At the DFT-PBEsol level, the (110) surface of Mo (space group Im-3m) (8.9 Å film) shows a work function Φ of 4.69 eV. When the (110) surface of Mo (Im-3m) is measured, the work function is 4.95 eV ((110) face). According to DFT (r2SCAN), a (001) film of ScAu2 (about 13 Å thick) has a work function Φ of 4.77 eV. At the r2SCAN+SOC level, a (110) slab of Heusler TiRu2Al (8.5 Å film) shows a work function Φ of 4.60 eV. According to DFT-PBE, a (10-11) slab of Ni3Au2 (space group R-3m) (9.4 Å film) has a work function Φ of 4.88 eV.